Simulation summary

GFN1-xTB (tight binding) run on orthorhombic Pb3Se2SnTe2 (space group Cmmm, No. 65) finished: mean atomic volume = 27.0 A^3/atom
BEEF-vdW run on CGaNb2 MAX phase (space group P63/mmc, No. 194), +0.5% uniaxial strain along [0001] finished: mean atomic volume = 14.6 A^3/atom
HSE06+D3 run on triclinic C2H6N10S2 (space group P-1, No. 2), -0.5% biaxial strain in the (001) plane finished: mean atomic volume = 10.6 A^3/atom
hybrid DFT (HSE06) run on monoclinic Co2Sn5Y4 (space group C2/m, No. 12), -0.5% biaxial strain in the (010) plane finished: mean atomic volume = 22.9 A^3/atom
hybrid DFT (HSE06) run on rhombohedral C5Nb2WZr2 (space group R-3m, No. 166) finished: mean atomic volume = 11.5 A^3/atom
DFT (PBEsol) run on rhombohedral ordered In0.8Al0.2P0.8Sb0.2 (space group R3m, No. 160), -0.5% uniaxial strain along [0001] finished: mean atomic volume = 25.9 A^3/atom
DFT (PBEsol) run on rhombohedral MgO8Pd4 (space group R-3m, No. 166) finished: mean atomic volume = 12.4 A^3/atom
DFT (PBEsol) run on monoclinic Co2Ge4Hf3 (space group C2/m, No. 12) finished: mean atomic volume = 15.7 A^3/atom
hybrid DFT (HSE06) run on tetragonal Al5CoNiRu3 (space group P4mm, No. 99), at 8 GPa finished: mean atomic volume = 12.1 A^3/atom
DFT (r2SCAN) run on hexagonal CdTe finished: mean atomic volume = 35.4 A^3/atom; vs experiment: CdTe (F-43m): volume = 34.01 Å³/atom (diffraction)
DFT (LDA) run on InGe2 (space group I4/mmm) finished: mean atomic volume = 20.4 A^3/atom
r2SCAN+rVV10 run on monoclinic C16H11BrO (space group P21/c, No. 14) finished: mean atomic volume = 10.2 A^3/atom; vs experiment: volume = 10.64 Å³/atom (153 K, diffraction)
HSE06+D3 run on monoclinic H3LiO2 (space group C2/m, No. 12) finished: mean atomic volume = 7.3 A^3/atom; vs experiment: volume = 7.59 Å³/atom (diffraction)
DFT (r2SCAN) run on Hf4FeZn3 (space group P4/mmm), spins ferromagnetic finished: mean atomic volume = 17.2 A^3/atom
DFT (r2SCAN) run on trigonal F6GeZn (space group P-31c, No. 163) finished: mean atomic volume = 11.5 A^3/atom
HSEsol run on orthorhombic Cu3La4Rh (space group Pmm2, No. 25) finished: mean atomic volume = 24.3 A^3/atom
DFT (LDA) run on tetragonal Bi3O2S3 (space group I4/mmm, No. 139) finished: mean atomic volume = 20.1 A^3/atom; vs experiment: volume = 20.31 Å³/atom (diffraction)
DFT (PBEsol) run on tetragonal GeInV2 (space group P4/mmm, No. 123) finished: mean atomic volume = 15.7 A^3/atom
DFT (PBEsol) run on cubic Ba3O6W (space group Fm-3m, No. 225) finished: mean atomic volume = 17.2 A^3/atom
DFT (PBEsol) run on orthorhombic Al2InN6Sc3 (space group Amm2, No. 38) finished: mean atomic volume = 10.6 A^3/atom
SG4 run on tetragonal HfMo4Ta3 (space group P4/mmm, No. 123) finished: mean atomic volume = 16.7 A^3/atom
mBEEF run on monoclinic ordered KAl0.5In0.5Sb (space group Cm, No. 8) finished: mean atomic volume = 34.9 A^3/atom
DFT (r2SCAN) run on tetragonal BrCl5Tl2V (space group I4mm, No. 107) finished: mean atomic volume = 26.5 A^3/atom
EAM (force field) run on orthorhombic PdTa4 (space group Fmmm, No. 69) (remark: doubtful: it relaxed to a cell whose proportions differ from the given one's by over 8%) finished: mean atomic volume = 17.7 A^3/atom
DFT (r2SCAN) run on NaBiS2 (space group R3m), R3m order with 40% unlike pairs finished: mean atomic volume = 24.4 A^3/atom
DFT (PBEsol) run on cubic Ga7Ti (space group Fm-3m, No. 225), -0.5% biaxial strain in the (001) plane finished: mean atomic volume = 16.5 A^3/atom
DFT (PBEsol) run on monoclinic Gd2Mo2O7 (space group C2/m, No. 12) finished: mean atomic volume = 15.5 A^3/atom
DFT (PBEsol) run on tetragonal HgO5Pb4 (space group I4/m, No. 87) finished: mean atomic volume = 17.0 A^3/atom
DFT (PBEsol) run on monoclinic O11Sb2SrTa2 (space group Cm, No. 8) finished: mean atomic volume = 15.5 A^3/atom
DFT (r2SCAN) run on Sr2Os4GeP3 (space group Amm2), at 6 GPa finished: mean atomic volume = 17.3 A^3/atom
DFT (PBEsol) run on tetragonal ClCuLaO7Sb2 (space group P4/mmm, No. 123), at 3 GPa finished: mean atomic volume = 14.5 A^3/atom
PET-MAD-S 1.6 (machine-learned potential) run on Y2SeO6 (space group I-42m), -1% biaxial strain in the (110) plane finished: mean atomic volume = 13.3 A^3/atom